Computed values

Ti₈CN₃ [C222] (at 4 GPa) was studied in PET-MAD-S 1.6 (machine-learned potential), where its volume equals 12 Å³/atom.

Within optB88-vdW, ZrIrSi [Pnma] (on the lattice of TaIrSi) is found to have a calculated band gap of 0.0 eV. Experiment gives unstrained ZrIrSi (C37 (Co2Si type), Pnma) a band gap of 0 eV (a metal, no gap).

cubic inverse perovskite Ca₃SiO was studied in r²SCAN, where its formation energy equals -1.6 eV/atom.

tetragonal CsO2 [I4/mmm] (-2% biaxial strain in the (001) plane) was studied in LDA (remark: without LO-TO splitting), where its highest zone-center phonon equals 1203 cm-1. Experiment gives unstrained CsO2 (I4/mmm) a highest zone-centre phonon of 1134 cm⁻¹ (powder, 295 K, Raman).

Within WC, GaAl3N4 [Pm] (Pm order with 33% unlike pairs) (remark: doubtful: it includes the strain energy of another functional's geometry) is found to have an energy relative to the Pmc21 order with 42% unlike pairs of 2.553 meV/atom.

ordered AlP₀.₂₅As₀.₅Sb₀.₂₅ [Pmm2] was studied in PET-OMat-S (machine-learned potential), where its formation energy equals -0.4 eV/atom.

Within MS2, a two-dimensional structure of molybdenum diselenide (on the lattice of MoS2) is found to have an ionization potential of 5.3 eV.

Within PET-OMAD-S (machine-learned potential), orthorhombic BTO (+2% biaxial strain in the (100) plane) is found to have an energy relative to the unstrained cell of 4.379 meV/atom and a mean in-plane stress, positive in tension of 2.570 GPa.

Within GGA-PBEsol, perovskite KTO (+0.8% biaxial strain in the (111) plane) is found to have a lattice constant a of 4.004 Å, a density of 6.936 g/cm³, a mean distance to the nearest neighbour of 2.165 Å, a shortest distance from K to its first shell of neighbours of 2.817 Å, a longest distance from K to its first shell of neighbours of 2.845 Å and a strain normal to the (111) plane of -0.653 %. Measurements on unstrained KTaO3 (cubic perovskite, Pm-3m) find a = 3.989 Å. Measurements on unstrained KTaO3 (perovskite, Pm-3m) find a density of 6.97 g/cm³.

Within revPBE+D3(BJ), ordered Al₀.₇₅Ga₀.₂₅As [P4̄3m] (-0.75% biaxial strain in the (111) plane) is found to have a calculated smallest direct gap of 1.412 eV. In the lab, unstrained Al0.75Ga0.25As (alloy, F-43m) shows a smallest direct gap of 2.42 eV (300 K, Schottky barrier photoresponse).

Within GGA-PBE, aphthitalite (K₁.₅Na₀.₅SO₄) is found to have a calculated band gap of 5.6 eV.

SrSc₂ZrO₆ [Pmc2₁] was studied in r²SCAN, where its hole mass (harmonic mean over directions) equals 1.702 m_e.

GeFe2O4 [Fd-3m] (+1.6% uniaxial strain along [111]) was studied in CHGNet 0.3.0 (machine-learned potential), where its volume equals 11 Å³/atom. In the lab, unstrained GeFe2O4 (Fd-3m) shows a volume of 10.63 Å³/atom (diffraction).

NbNi₉Ga₂ [P4/mmm] (-1% biaxial strain in the (001) plane) was studied in GGA-PBEsol, where its strain normal to the (001) plane equals 1.245 %.

wurtzite cadmium sulphide [P6₃mc] (+1% biaxial strain in the (0001) plane) was studied in HSE06@PBE, where its calculated band gap equals 2.1 eV. As measured, unstrained CdS (P63mc) has a band gap of 2.4 eV (295 K).

Ni₆CSi₂ [P6̄2m] was studied in PET-OMat-S (machine-learned potential) (remark: without LO-TO splitting), where its highest zone-center phonon equals 512 cm-1.

Within GGA-PBE, zinc metasilicate [C2/m] (+1% uniaxial strain along [010]) is found to have a lowest optical phonon at the zone centre (negative if imaginary) of 100.8 cm⁻¹.

Within MACE-MPA-0 (machine-learned potential), YScAl₂O₆ [P3̄m1] is found to have a bulk modulus of 174 GPa.

Within GW (G0W0 from PBE), LiSrIn₃P₄ [P4̄3m] is found to have a calculated smallest direct gap of 0.850 eV.

cassiterite (stannic oxide) was studied in PBEsol0, where its calculated smallest direct gap equals 3.032 eV. Measurements on it find a band gap of 3.6 eV (300 K, optical).

paraelectric antimony sulfide iodide [Pnma] (+2.4% uniaxial strain along [010], other dimensions held) was studied in rev-vdW-DF2, where its calculated band gap equals 1.5 eV. Experiment gives unstrained SbSI (paraelectric, Pnma) an optical gap of 1.95 eV (300 K, optical absorption edge).

SiGe₅ [I4̄m2] (at 1.5 GPa) was studied in GGA-PBEsol, where its change in volume equals -1.931 %.

RuWO₅ [P4/mmm] was studied in GGA-PBEsol, where its density of states within about 0.4 eV of the Fermi level equals 0.490 states/eV per atom, its spin polarisation near the Fermi level equals 18.52 %, its largest spin moment on one atom equals 0.555 μB and its energy relative to the I4mm order equals -5.039 meV/atom.

Within PBE+D3, Ga₂AlAs₃ [Imm2] (+0.8% uniaxial strain along [010]) is found to have an electron effective mass of 0.05 m_e.

Within PET-OMat-S (machine-learned potential), ordered In₀.₅Ga₀.₅As₀.₅Sb₀.₅ [Pmm2] (+0.8% biaxial strain in the (100) plane) is found to have an energy relative to the unstrained cell of 1.087 meV/atom and a mean in-plane stress, positive in tension of 0.719 GPa.

tantala [C2/m] was studied in PBE0, where its calculated band gap equals 5.4 eV. As measured, Ta2O5 (phase not stated) has a band gap of 3.9 eV.

Na₂CuF₄ [P2₁/c] (+1.5% biaxial strain in the (100) plane) was studied in GGA-PBEsol (remark: doubtful), where its hole mass (harmonic mean over directions) equals 8.359 m_e.

SrPdZnGe₂ [I4̄m2] (+1.5% uniaxial strain along [100]) was studied in GGA-PBE (remark: doubtful), where its density of states within about 0.2 eV of the Fermi level equals 0.346 states/eV per atom and its energy relative to the unstrained cell equals 1.331 meV/atom.

ordered Zn₀.₂₅Cd₀.₇₅Se [P4̄3m] was studied in GGA-PBE, where its volume equals 28 Å³/atom.

Within GGA-PBE, TaNbVN₃ [P6̄] (-3% biaxial strain in the (0001) plane) (remark: doubtful: the k-mesh, or the interpolation on it, may be too coarse) is found to have a density of states within about 0.2 eV of the Fermi level of 0.212 states/eV per atom.

ordered HgS₀.₂₅Se₀.₇₅ [Pm] was studied in r²SCAN (remark: doubtful: it includes the strain energy of another functional's geometry), where its formation energy equals -0.3 eV/atom.

Co₅Pd₃ [P6̄m2] was studied in GGA-PBE, where its calculated band gap equals 0.0 eV.